ErPt$_2$Zn$_3$ (space group #191) / DFT-PBEsol (remark: doubtful: the run may have ended in a false, metastable or unconverged electronic or spin state) / density of states within about 0.2 eV of the Fermi level: 3.231 states/eV per atom / spin polarisation near the Fermi level: -87.50 %
MoCo4Ga3 (space group P4/mmm) / PET-OMat-S (machine-learned potential) (remark: without LO-TO splitting) / highest zone-center phonon: 253 cm⁻¹
InGa$_4$AlP$_6$ (space group #25), ε_[001] = +2%, uniaxial / MGGAC / calculated band gap: 2.09 eV
Ca$_2$ScSbO$_6$ (space group #225) / GW (G₀W₀@r2SCAN) / calculated smallest direct gap: 5.981 eV
BaLaPSe (space group #160), at the lattice parameters of SrLaPSe / mTASK / hole mass (harmonic mean over directions): 0.720 m_e
TiSeO (space group P31) / DFT-r2SCAN / bulk modulus: 18 GPa
Zn$_2$SiO$_4$ (space group #139) / TM / formation energy: -1.73 eV per atom; vs experimental value: Zn2SiO4 (R-3): formation enthalpy = -1643 kJ/mol (298 K, Kubaschewski's thermochemical tables)
Ca$_2$CuGa$_3$Al$_4$ (space group #115) / WC / calculated band gap: 0.00 eV
LaCoSi (space group #129) / DFT (LDA) / density of states within about 0.2 eV of the Fermi level: 0.644 states/eV per atom / spin polarisation near the Fermi level: 16.15 % / largest spin moment on one atom: 0.167 μB
Zr$_2$Pt$_3$ (space group #139) / PET-MAD-S 1.6 (machine-learned potential) / formation energy: -1.12 eV per atom
Ca$_2$CoZn$_2$ (space group #71) / DFT-r2SCAN (remark: doubtful: a missing or small moment may come from starting with too little spin, or none) / density of states within about 0.2 eV of the Fermi level: 0.654 states/eV per atom
Fe$_6$InSi (space group #166) / BEEF-vdW (remark: doubtful: it includes the strain energy of another functional's geometry) / formation energy: 0.00 eV per atom
LaAuIn5 (space group P4/mmm) / BEEF-vdW / density of states within about 0.2 eV of the Fermi level: 0.484 states/eV per atom
HfTaSeTe3 (space group Pm), -2% biaxial strain in the (001) plane / optB88-vdW / density of states within about 0.2 eV of the Fermi level: 0.455 states/eV per atom
NiAuPd$_3$Al (space group #187) / DFT (LDA) (remark: doubtful: it includes the strain energy of another functional's geometry) / formation energy: -0.25 eV per atom
LiTaRuSi (space group #216) / RPA@r2SCAN (remark: doubtful: it includes the strain energy of another functional's geometry) / formation energy: -0.49 eV per atom